DFT results

| compound | space group | theory | remark | bulk/shear modulus ratio | P-wave velocity V_P [km s⁻¹] | S-wave velocity V_S [km s⁻¹] | Debye velocity [km s⁻¹] | Debye temperature [K] | minimum lattice thermal conductivity [W/mK] | experiment |
|---|---|---|---|---|---|---|---|---|---|---|
| SnPd2Mg | P4/mmm | DFT (r2SCAN) | metallic, and in good metals electrons carry most of the heat | 3.14 | 4.48 | 2.12 | 2.38 | 277 | 0.74 | - |
| Pd3Mg | I4/mmm | DFT (r2SCAN) | metallic, and in good metals electrons carry most of the heat | 3.05 | 4.68 | 2.24 | 2.51 | 302 | 0.83 | - |
| Al2AgPr | R-3m | DFT (r2SCAN) | metallic, and in good metals electrons carry most of the heat | 1.95 | 4.80 | 2.65 | 2.95 | 320 | 0.74 | - |
| Ba2Bi2O2Te3 | C2/m | r2SCAN+rVV10 | - | 1.71 | 3.09 | 1.77 | 1.97 | 188 | 0.38 | - |
| anatase-type ZrO2 | I41/amd | DFT (r2SCAN) | - | 4.68 | 7.08 | 2.88 | 3.27 | 400 | 1.2 | ZrO2 (phase not stated): longitudinal speed of sound = 7020 m/s (ceramic, sample density 5.70 g/cm3), transverse speed of sound = 3660 m/s (ceramic, sample density 5.70 g/cm3) |
| SnSr3N | Pm-3m | r2SCAN+rVV10 | metallic, and in good metals electrons carry most of the heat | 1.58 | 4.33 | 2.54 | 2.81 | 275 | 0.56 | - |
| PdTaSi | Pnma | DFT (r2SCAN) | metallic, and in good metals electrons carry most of the heat | 2.46 | 5.39 | 2.76 | 3.10 | 374 | 1.0 | - |
| Rh4IrPt5 | P-1 | DFT (r2SCAN) | metallic, and in good metals electrons carry most of the heat | 2.34 | 4.99 | 2.60 | 2.91 | 355 | 0.95 | - |
| Rh2LaP | Cmmm | DFT (r2SCAN) | metallic, and in good metals electrons carry most of the heat | 2.39 | 5.20 | 2.69 | 3.02 | 340 | 0.85 | - |
| C14H28N2O8 | P-1 | r2SCAN+rVV10 | - | 2.48 | 4.75 | 2.43 | 2.73 | 411 | 1.4 | - |
| Ca8NiN2 | C2/m | DFT (r2SCAN) | metallic, and in good metals electrons carry most of the heat | 2.12 | 4.92 | 2.65 | 2.96 | 292 | 0.63 | - |
| C38H24Co2N6O10 | P-1 | r2SCAN+rVV10 | - | 2.67 | 4.89 | 2.44 | 2.74 | 383 | 1.2 | - |
| Ir3YSi2 | Imma | DFT (r2SCAN) | metallic, and in good metals electrons carry most of the heat | 1.89 | 5.45 | 3.03 | 3.38 | 399 | 1.0 | - |
| C6H4CuN6O4 | C2/m | r2SCAN+rVV10 | - | 2.43 | 4.13 | 2.13 | 2.39 | 313 | 0.91 | - |
| Zr3As4O20 | P-1 | DFT (r2SCAN) | - | 1.83 | 4.23 | 2.38 | 2.65 | 312 | 0.79 | - |
| ZnSrOSe | P63mc | DFT (r2SCAN) | - | 2.03 | 4.56 | 2.49 | 2.77 | 301 | 0.70 | - |
| WV2Te6 | C2/m | r2SCAN+rVV10 | metallic, and in good metals electrons carry most of the heat | 1.38 | 2.80 | 1.70 | 1.88 | 189 | 0.39 | - |
| Zn2SiO4-V | - | DFT (r2SCAN) | - | 2.53 | 7.35 | 3.74 | 4.19 | 581 | 1.8 | Zn2SiO4 (willemite, R-3): Debye temperature = 815 K (298 K, calorimetric, effective value from heat capacity at room temperature) |
| La2NSe | R-3m | DFT (r2SCAN) | metallic, and in good metals electrons carry most of the heat | 2.04 | 4.86 | 2.65 | 2.95 | 309 | 0.70 | - |
| AuRhMg | Cm | DFT (r2SCAN) | metallic, and in good metals electrons carry most of the heat | 2.80 | 4.29 | 2.11 | 2.37 | 281 | 0.75 | - |
| Sc2Pd2O7 | Fd-3m | DFT (r2SCAN) | - | 1.93 | 7.93 | 4.39 | 4.89 | 660 | 1.9 | - |
| Ga2InRhSc3Ge2 | Amm2 | DFT (r2SCAN) | metallic, and in good metals electrons carry most of the heat | 1.61 | 5.46 | 3.18 | 3.53 | 401 | 0.96 | - |
| Ir2Rh3Ni3 | C2/m | DFT (r2SCAN) | metallic, and in good metals electrons carry most of the heat | 2.03 | 5.59 | 3.04 | 3.40 | 432 | 1.2 | - |
| Ca4As2N | I4/mmm | DFT (r2SCAN) | metallic, and in good metals electrons carry most of the heat | 1.62 | 5.66 | 3.29 | 3.65 | 381 | 0.84 | - |
| BaMoO4 | P21/m | DFT (r2SCAN) | - | 2.52 | 3.41 | 1.74 | 1.95 | 225 | 0.58 | BaMoO4 (I41/a): Debye temperature = 295 K (calorimetric, relaxation calorimetry at very low temperatures) |
| Ca2Pt4GaSi3 | P-4m2 | DFT (r2SCAN) | metallic, and in good metals electrons carry most of the heat | 6.43 | 4.12 | 1.48 | 1.68 | 192 | 0.58 | - |
| Al2Mg | Fd-3m | DFT (r2SCAN) | metallic, and in good metals electrons carry most of the heat | 1.94 | 7.04 | 3.89 | 4.34 | 489 | 1.2 | - |
| Ga2H3P3O9 | P63/m | DFT (r2SCAN) | - | 1.54 | 4.53 | 2.67 | 2.96 | 389 | 1.1 | - |
| kesterite-type ZnCu2GeS4 | - | DFT (r2SCAN) | - | 2.21 | 5.50 | 2.92 | 3.26 | 367 | 0.90 | ZnCu2GeS4 (I-42m): Debye temperature = 340 K (polycrystal, from elastic constants, from ultrasonic pulse-echo speeds of sound) |
| Al5Ir4Nb | P4/mmm | DFT (r2SCAN) | metallic, and in good metals electrons carry most of the heat | 1.77 | 5.74 | 3.26 | 3.62 | 447 | 1.2 | - |
| SnCa3Se4 | P4/mmm | r2SCAN+rVV10 | - | 1.62 | 4.74 | 2.76 | 3.06 | 307 | 0.65 | - |
| double perovskite LuBa2SbO6 | - | DFT (r2SCAN) | - | 1.58 | 6.02 | 3.53 | 3.91 | 476 | 1.2 | - |